DFT results

formula	symmetry	system	theory	result	experiment
ordered Cd0.25Mg0.75Te	P-4m2	-	r2SCAN+D3(BJ)-ATM	E_form -0.91 eV/atom	-
Ag2CuSn	P3m1	-	PET-OMat-S (machine-learned potential)	K_0 76 GPa	-
TiVCo2Si2	P2_1/m	-	PET-OMat-S (machine-learned potential)	E_form -0.71 eV/atom	-
Sc2Ge2Te5	P-3m1	-	B3LYP	calculated E_g (direct) 1.536 eV	-
antifluorite Mg2Ge	Fm-3m	on the lattice of Mg2Si	PET-OMAD-S (machine-learned potential)	longitudinal sound velocity v_l (polycrystalline) 5.700 km s⁻¹; transverse elastic wave velocity in the polycrystal 3.447 km s⁻¹; θ_D^el 410.7 K	unstrained Mg2Ge (Fm-3m): Debye temperature = 488 K
HfMoCN	R3m	-	PBE	average DOS within approximately ±0.2 eV of the Fermi level 0.391 states/eV per atom; mean magnitude of the group velocity on the Fermi surface 5.106 10⁵ m/s	-
SrGeCO	R3m	-	PBEsol	calculated bandgap energy 0.00 eV	-
TiNbN2	P-6m2	-	PBE	unit-cell parameter a 2.934 Å; c lattice constant 5.576 Å; volumetric mass density 6.742 g/cm^3; mean distance to the closest neighbouring atom 2.188 Å; shortest distance between niobium and a neighbouring atom 2.205 Å	-
GaAl2	P-3m1	+1.2% biaxial strain in the (0001) plane	LDA	average DOS within approximately ±0.2 eV of the Fermi level 0.384 states/eV per atom; mean magnitude of the group velocity on the Fermi surface 13.84 10⁵ m/s; E_strained − E_unstrained 0.808 meV atom⁻¹; average in-plane stress (tensile positive) 0.479 GPa	-
ScTaNb2Mn2	Imm2	at 15 GPa	PBEsol	largest Ta–ligand distance in the first coordination shell 3.088 Å; ΔV/V -6.857 %	-
ordered Sc0.75In0.25N	R-3m	+1.6% uniaxial strain along [0001]	PET-OMat-S (machine-learned potential)	mean atomic volume 12.0 Å^3/atom	-
GeSb2S2Te2	R3m	+1% biaxial strain in the (0001) plane	HSE06	calculated bandgap energy 0.91 eV	-
Hg3S2Te	C2	+3.6% biaxial strain in the (100) plane	HSE06	calculated E_g (direct) 1.251 eV	-
SiC	P63/mmc	-	PBEsol	average DOS within approximately ±0.2 eV of the Fermi level 0.121 states/eV per atom; energy difference ΔE with respect to the R3m phase 707.5 meV atom⁻¹	-
CrFe2	Fmmm	+0.5% biaxial strain in the (001) plane	MEAM (force field)	E_strained − E_unstrained 0.642 meV atom⁻¹; average in-plane stress (tensile positive) 1.722 GPa	-
hexagonal lanthanum bromide	P6_3/m	-	r2SCAN	calculated bandgap energy 3.62 eV	optical gap = 5.4 eV (10 K, synchrotron luminescence excitation spectra)